Computed values

At the r2SCAN meta-GGA level, BiPd₃Te (P2/m) shows a reflectance at a wavelength of 450 nm of 50 %, a reflectance at a wavelength of 550 nm of 54 %, a reflectance at a wavelength of 633 nm of 55 % and a reflectance at a wavelength of 650 nm of 55 %. According to r2SCAN+rVV10, ordered AlSb₀.₅P₀.₅ (P4̄m2) has a magnitude of C_Q(Sb) of 77.5 MHz, a highest nuclear quadrupole resonance frequency of antimony of 23.2 MHz, an EFG tensor eigenvalue V_zz for P of -1.68 ×10²¹ V/m² and an EFG asymmetry parameter η at the P site of 0.00. According to r2SCAN meta-GGA, IrPt₂Rh (R3m) has an unscreened plasma frequency of 7.41 eV, a Fermi velocity v_F (rms) of 4.68 ×10⁵ m/s, a resistivity–mean free path product (ρλ) of 4.57 ×10⁻¹⁶ Ω m², an ω_p,min of 6.29 eV, a largest principal plasma frequency of 7.91 eV and a resistivity–mean free path product along the best axis of 4.06 ×10⁻¹⁶ Ω m². According to r2SCAN shifted to the HSE06 gap, Ba4CuRe2O12 (C2/m) has a refractive index in the long-wavelength limit of 2.22, a clamped-ion dielectric permittivity ε(∞) of 4.94, an index of refraction at 589 nm of 2.31, a Δn(λ → ∞) of 0.074, a double refraction for 589 nm light of 0.093 and a constringence of 19. According to r2SCAN+rVV10, Cl₂INbO (C2) has an E_f of -1.72 eV per atom. At the r2SCAN+rVV10 level, C₆H₁₂N₆O₁₀Zn (P1̄) shows a mean atomic volume of 9.0 Å³/atom. Measurements on C6H12N6O10Zn (P-1) find a volume of 9.57 Å³/atom (220 K, diffraction). According to r2SCAN shifted to the HSE06 gap + SOC, GaLaPo₂ (R3̄m) has a refractive index at 589 nm (E ⊥ c) of 4.88 and an index of refraction along c at a wavelength of 589 nm of 4.95. According to r2SCAN+U, FeLa₄Ni₃O₁₂ (P1̄) has an unscreened plasma frequency of 2.67 eV, a Fermi velocity v_F (rms) of 5.01 ×10⁵ m/s, a resistivity–mean free path product (ρλ) of 36.4 ×10⁻¹⁶ Ω m², an ω_p,min of 2.54 eV, a largest principal plasma frequency of 2.79 eV and a resistivity–mean free path product along the best axis of 34.2 ×10⁻¹⁶ Ω m². At the r2SCAN+U level, CaGe₂O₇V (C2) shows an E_f of -2.35 eV per atom. At the r2SCAN meta-GGA level, CRu₂ScSi (Cmcm) shows a number of electrons in occupied 3d states per Sc atom of 1.7, a band center ε_3d − E_F of occupied Sc states of -2.50 eV, a number of electrons in occupied 4d states per Ru atom of 7.3, a band center ε_4d − E_F of occupied Ru states of -3.19 eV, a number of electrons in occupied 3p states per Si atom of 2.8 and a band center ε_3p − E_F of occupied Si states of -3.95 eV. According to r2SCAN meta-GGA, AgCu₂Zn (Pmmn) has a partial DOS of Cu 3d states at E_F per eV and Cu atom of 0.073, a partial DOS of Ag 4d states at E_F per eV and Ag atom of 0.040 and a partial DOS of Zn 3d states at E_F per eV and Zn atom of 0.006. At the r2SCAN meta-GGA level, Cr2Ni9Sn (P4/mmm) shows a logarithmic derivative of the magnetic moment with respect to volume of 2.19 and a B of 189 GPa. At the r2SCAN meta-GGA level, the 151Eu Mössbauer spectrum of C₃Eu₂O₉ (C2) shows an average isomer shift relative to EuF₃ of 0.3 mm/s. According to r2SCAN meta-GGA, CeZrN2Te (P21/m) has a hole eff. mass (b direction) of 0.27 m_e, a hole mass along an axis tilted 17° from [101] of 1.2 m_e and a hole mass along an axis tilted 10° from [101̄] of 2.3 m_e. At the r2SCAN meta-GGA level, HfZr3Sb2 (P-4m2) shows an elastic stiffness constant C11 of 143 GPa, an elastic stiffness constant C12 of 116 GPa, an elastic stiffness constant C13 of 83.1 GPa, an elastic stiffness constant C33 of 205 GPa, an elastic stiffness constant C44 of 18.3 GPa and an elastic stiffness constant C66 of 96.6 GPa. According to r2SCAN meta-GGA, Fe₂MnNSn (P4/mmm) has a CIELAB lightness L* of 77, a CIE 1976 a* coordinate of 0.00, a b* of 1 and a C* value in CIELAB color space of 1. According to r2SCAN meta-GGA, Ag₂RhSr₃ (Pnma) has a resistivity × MFP, worst axis of 38.7 ×10⁻¹⁶ Ω m². At the HSE06 hybrid DFT level, Fr₂I₆LiYb (Fm3̄m) shows a computed band gap of 1.23 eV. According to r2SCAN+rVV10, Tl9ScTe6 (I4/m) has a Bader volume averaged over Tl sites of 29.0 Å3, a Bader volume averaged over Sc sites of 12.6 Å3 and a Bader volume averaged over Te sites of 39.1 Å3. According to r2SCAN+rVV10, CsNbO₄Tl₂ (Pmn2₁) has an EFG tensor eigenvalue V_zz for Cs of 6.27 ×10²¹ V/m², an EFG asymmetry parameter η at the Cs site of 0.83, a magnitude of C_Q(Cs) of 0.520 MHz, a highest nuclear quadrupole resonance frequency of cesium of 0.103 MHz, an EFG tensor eigenvalue V_zz for Tl of -7.54 ×10²¹ V/m² and an EFG asymmetry parameter η at the Tl site of 0.31. At the r2SCAN meta-GGA level, IrLaRhSi₂ (I4̄m2) shows an avg. Bader charge (La) of 1.57 e, an avg. Bader charge (Rh) of -0.87 e, an avg. Bader charge (Ir) of -1.58 e and an avg. Bader charge (Si) of 0.44 e. At the r2SCAN+U level, CsF₆MgMo (Imma) shows a local magnetic moment on Mo of 1.73 μ_B. According to r2SCAN meta-GGA, YCu11Si (C2/m) has a resistivity × MFP, worst axis of 15.4 ×10⁻¹⁶ Ω m². At the HSE06 hybrid DFT level, Co₂O₁₆P₅ (P2/c) shows a computed band gap of 1.23 eV.